{"compound": "cubic NbPd₂Sn", "space_group": "Fm-3m, #225", "method": "TPSS", "volume [Å³/atom]": 17.1}
{"compound": "rhombohedral ordered Sn₀.₁Ge₀.₃Si₀.₆", "space_group": "R3m, #160", "system": "biaxially strained by +1.2% in the (0001) plane", "method": "r²SCAN0", "volume [Å³/atom]": 22.3}
{"compound": "C", "space_group": "Fd-3m", "system": "-3% biaxial strain in the (110) plane", "method": "DFT (r2SCAN)", "volume [Å³/atom]": 5.3, "experimental value": "unstrained C (Fd-3m): volume = 5.67 Å³/atom (313 K, diffraction)"}
{"compound": "TaNb7AlGaGe2", "space_group": "P1", "method": "hybrid DFT (HSE06)", "volume [Å³/atom]": 16.9}